Calculated properties

- alpha-GeSe [Pnma]: rVV10 longest distance from Ge to its first shell of neighbours 2.640 Å
- Cs2Ag2Br3Cl3 [Fmm2]: PET-OMAD-S (machine-learned potential) bulk modulus 19 GPa
- L10 NiCu, [100] axis strained uniaxially by +3%: MEAM (force field) volume 11.5 Å³ per atom
- monoclinic CuVBr2F [P2/m, no. 10]: PBEsol density of states within about 0.2 eV of the Fermi level 0.542 states/eV per atom, spin polarisation near the Fermi level 99.80 %, largest spin moment on one atom 1.995 μB
- cubic Ga3Te4 [Fd-3m, no. 227]: PET-MAD-S 1.6 (machine-learned potential) bulk modulus 46 GPa
- tetragonal niobium trialuminide [I4/mmm, no. 139]: PBEsol (remark: doubtful: it includes the strain energy of another functional's geometry) energy of formation -0.35 eV per atom
- Ba3Al2Si2 [Immm], +3% biaxial strain in the (100) plane: r²SCAN lattice constant a 4.271 Å, lattice constant b 5.295 Å, lattice constant c 20.55 Å, density 3.731 g/cm³, mean distance to the nearest neighbour 2.991 Å, shortest distance from Ba to its first shell of neighbours 3.553 Å [experiment: Ba3Al2Si2 (Immm): a = 4.204, b = 5.081, c = 19.57 Å (diffraction, on the paper's own axes)]
- ZrSnS3Se [P3m1], +0.75% uniaxial strain along [1-100]: HSE06@PBE calculated smallest direct gap 2.161 eV
- orthorhombic sodium germanate [Cmc21, no. 36], biaxially strained by +1.5% in the (001) plane: WC hole mass (harmonic mean over directions) 3.211 m_e
- KNbCl6 [I-4m2]: MS2 (remark: doubtful) mean electron mass 1.69 electron masses
- trigonal ReWSSe3 [P3m1, no. 156]: r²SCAN (remark: doubtful: it includes the strain energy of another functional's geometry) energy of formation -0.39 eV per atom
- tetragonal AlGa2N3 [I-4m2, no. 119]: MACE-MPA-0 (machine-learned potential) energy of formation -0.83 eV per atom